Simulation summary

- FeB (P-6m2), +1.5% uniaxial strain along [1-100]: HSE06 average volume per atom 7.9 Å3/atom [experiment: unstrained FeB (Pnma): volume = 8.23 Å³/atom (300 K, diffraction)]
- pyrite-type GeN2, uniaxially strained by -3% along [111], zero transverse strain: r²SCANh theoretical direct gap E_g,dir 4.723 eV, median photon energy hν for optical transitions 10.28 eV
- HfTiFe3Sb2 (hafnium titanium iron antimonide) (#1): HSE06 energy per atom referenced to the R3m atomic arrangement 24.01 meV/atom
- CsKS (cesium potassium sulfide) (#62): PBEsol lowest q = 0 optical phonon frequency ν_opt (minus sign if imaginary) 41.84 cm⁻¹